Computed values

Task: estimate the rVV10 result for Cd2MnI5Cl (space group Cm) (-1.5% uniaxial strain along [100]) (remark: without LO-TO splitting).
Answer: highest zone-center phonon frequency 195 cm⁻¹

Q: What does BEEF-vdW give for orthorhombic MoWNb2S4Se4 (space group Pmm2)?
A: The density of states within about 0.4 eV of the Fermi level is 0.498 states/eV per atom.

Task: estimate the r2SCAN result for rhombohedral Pb3Nb2O8 (space group R-3m).
Answer: formation energy -2.10 eV per atom

Q: What does SCAN+rVV10 give for orthorhombic Ta2CoP (space group Amm2)?
A: The density of states within about 0.2 eV of the Fermi level is 0.852 states/eV per atom and the mean Fermi velocity is 2.989 10⁵ m/s.

Task: estimate the HSE06 result for hexagonal NbNiSi (space group P-62m).
Answer: density of states within about 0.2 eV of the Fermi level 0.442 states/eV per atom

Task: estimate the r2SCAN result for monoclinic Cu4Pt (space group C2/m).
Answer: volume 12.3 Å³ per atom

Task: estimate the rev-vdW-DF2 result for tetragonal aluminium thiophosphate (AlPS4) (space group I-4).
Answer: volume 22.0 Å³ per atom
When AlPS4 (P222) is measured, the volume is 23.99 Å³/atom (diffraction).

Task: estimate the PET-OMat-S (machine-learned potential) result for L12 CrPt3.
Answer: volume 14.9 Å³ per atom
Experimentally, it has a volume of 14.52 Å³/atom (diffraction).

Task: estimate the SOGGA11 result for chalcopyrite CuBSe2 (space group I-42d) (remark: doubtful).
Answer: static dielectric constant 11.1

Q: What does vdW-DF3-opt2 give for cubic WRh3 (space group Pm-3m)?
A: The density of states within about 0.2 eV of the Fermi level is 0.749 states/eV per atom, the mean Fermi velocity is 3.833 10⁵ m/s, the shear modulus (Hill average) is 167.3 GPa, the Young's modulus (Hill average) is 423.9 GPa, the elastic constant C11 is 476.7 GPa and the elastic constant C12 is 216.8 GPa.

Task: estimate the HSE06 result for cubic TiV3 (space group Fm-3m).
Answer: volume 13.9 Å³ per atom

Q: What does PBEsol give for tetragonal BaGa2 (space group I41/amd) (remark: doubtful: the cell is unstable against strain in DFT)?
A: The elastic constant C11 is 32.41 GPa, the elastic constant C12 is 60.12 GPa, the elastic constant C13 is 22.18 GPa, the elastic constant C33 is 85.24 GPa and the elastic constant C44 is 17.50 GPa.

Task: estimate the PET-MAD-S 1.6 (machine-learned potential) result for CdMg4S4Se (space group R3m).
Answer: volume 23.9 Å³ per atom

Task: estimate the HSE06 result for trigonal GaAl2NP2 (space group P3m1) (biaxial ε∥ = +1%, (0001) plane) (remark: doubtful: the cell may not be fully relaxed).
Answer: computed band gap 0.90 eV

Task: estimate the LDA result for cubic gallium(III) nitride (at a pressure of 8 GPa).
Answer: computed band gap 2.18 eV
Experiment gives GaN (zincblende, F-43m) at ambient pressure a band gap of 3.3 eV (0 K).

Task: estimate the HSE12s result for orthorhombic ZnHg3Se4 (space group Amm2).
Answer: computed band gap 0.41 eV

Task: estimate the r2SCAN result for orthorhombic V3Cr2W7 (space group Immm) (biaxial ε∥ = +1.2%, (100) plane).
Answer: longest distance from Cr to its first shell of neighbours 2.670 Å and strain normal to the (100) plane -1.112 %

Q: What does CAM-B3LYP give for Pb2HgSeS2 (space group C2/c)?
A: The computed smallest direct gap is 3.405 eV.

Q: What does HSE06 give for orthorhombic Rb2In4IClBr4 (space group Cmmm) (remark: doubtful: the cell and its end members may not have kept one structure)?
A: The energy of mixing from RbIn2ClBr2 and RbIn2IBr2 in the I4/mmm structure is 6.733 meV/atom.

Task: estimate the PBEsol+SOC result for tetragonal Sr2Mn2OSe2F2 (space group I4/mmm) (at a pressure of 12 GPa).
Answer: largest spin moment on one atom 3.832 μB and largest orbital moment on one atom, in size 0.011 μB

Task: estimate the SCAN+rVV10 result for CuV2O6 (space group P-1) (-0.5% uniaxial strain along [001]).
Answer: net magnetic moment 0.11 μB per atom

Q: What does SOGGA11 give for monoclinic Ga2PSb (space group C2/m) (remark: without LO-TO splitting)?
A: The highest zone-center phonon frequency is 192 cm⁻¹.

Task: estimate the WC result for tetragonal Be2SSe (space group P-4m2) (under uniaxial strain of -1.6% in the [110] direction).
Answer: computed band gap 2.26 eV

Q: What does MS1 give for orthorhombic La2NiCu (space group Amm2)?
A: The density of states within about 0.2 eV of the Fermi level is 0.914 states/eV per atom and the mean Fermi velocity is 3.323 10⁵ m/s.

Task: estimate the PET-OMAD-S (machine-learned potential) result for tetragonal ScPd6Sb (space group P4/mmm).
Answer: formation energy -0.66 eV per atom

Q: What does MS-PBEl give for RbHS (space group Cmcm)?
A: The volume is 28.8 Å³ per atom.

Task: estimate the LDA result for trigonal In2Ga2As3Sb (space group P3m1) (biaxial ε∥ = -1%, (0001) plane).
Answer: computed band gap 0.00 eV

Task: estimate the HSE06 result for hexagonal Hf4CuC2S (space group P-6m2).
Answer: formation energy -0.96 eV per atom

Task: estimate the LDA result for monoclinic Ag2HSeI (space group P21/m) (remark: doubtful: the gap is so narrow that the bands may be inverted).
Answer: mean electron effective mass 0.15 electron masses

Task: estimate the r²SCAN+rVV10+SOC result for orthorhombic ScNb2B4 (space group Immm).
Answer: formation energy -0.89 eV per atom

Task: estimate the PBEsol result for trigonal CaRhPtO6 (space group P312).
Answer: formation energy -1.17 eV per atom

Q: What does r2SCAN give for tetragonal Ni3Sn (space group I4/mmm) (biaxial ε∥ = -1%, (110) plane)?
A: The volume is 12.4 Å³ per atom.
Measurements on unstrained Ni3Sn (Fm-3m) find a volume of 13.37 Å³/atom (diffraction).